DFT results

[r²SCAN] monoclinic magnesium zirconium oxide (Mg2ZrO4) (C2/m): volume = 12.9 Å^3/atom
[r2SCAN+rVV10] cubic PbSi3Te4 (Pm-3m): volume = 27.1 Å^3/atom
[r²SCAN] tetragonal intermetallic LaPdGa6 (P4/mmm): volume = 19.0 Å^3/atom
[r²SCAN] hexagonal intermetallic Nb2Fe3Ir (P63/mmc): volume = 14.3 Å^3/atom
[r2SCAN+rVV10] tetragonal mercury beryllium telluride (HgBeTe2) (I-42d): volume = 27.8 Å^3/atom
[r²SCAN] TaPt (Pmma): volume = 16.2 Å^3/atom
[r2SCAN+U] monoclinic rubidium tungsten oxide (Rb2W2O7) (P21/c): volume = 15.5 Å^3/atom
[HSE] monoclinic Sm2(CN2)3 (C2/m): volume = 13.6 Å^3/atom
[r²SCAN] hexagonal intermetallic LaZn5 (P6/mmm): volume = 17.9 Å^3/atom; vs observed: volume = 18.36 Å³/atom (296 K, diffraction)
[r²SCAN] monoclinic calcium zinc silicide (Ca3ZnSi2) (P21/m): volume = 23.7 Å^3/atom
[r2SCAN+D4] monoclinic GeSeS (P21/c): volume = 26.1 Å^3/atom
[r²SCAN] tetragonal CuIn2PSe2 (I-4m2): volume = 25.0 Å^3/atom
[r²SCAN] rhombohedral CdAl4As4Se (R3m): volume = 23.9 Å^3/atom
[r2SCAN+rVV10] cubic Ti8C3N4 (P4332): volume = 10.3 Å^3/atom
[r2SCAN+rVV10] TlCuSe2 (I-42d): volume = 25.2 Å^3/atom; vs observed: volume = 24.81 Å³/atom (diffraction)
[r²SCAN] cubic intermetallic Hg7In (Fm-3m): volume = 26.7 Å^3/atom
[r²SCAN] cubic intermetallic CaCu4In (F-43m): volume = 15.4 Å^3/atom
[r²SCAN] monoclinic copper magnesium sulfide (CuMgS3) (C2/c): volume = 19.4 Å^3/atom
[r²SCAN] orthorhombic manganese nickel phosphide (Mn3NiP2) (Pmc21): volume = 12.7 Å^3/atom
[r2SCANh] orthorhombic calcium bismuth tantalum oxide (CaBiTaO5) (Pbca): volume = 14.2 Å^3/atom
[r²SCAN] SrCo2In9 (P6/mmm): volume = 23.2 Å^3/atom
[vdW-DF3-opt2] rhombohedral ordered Hg0.5Cd0.5Te (R3m): volume = 35.3 Å^3/atom
[r²SCAN] Lu3Mg2CrS8 (R-3m): volume = 22.3 Å^3/atom
[r²SCAN] orthorhombic gadolinium iridium selenide (Gd7Ir2Se2) (Imm2): volume = 25.9 Å^3/atom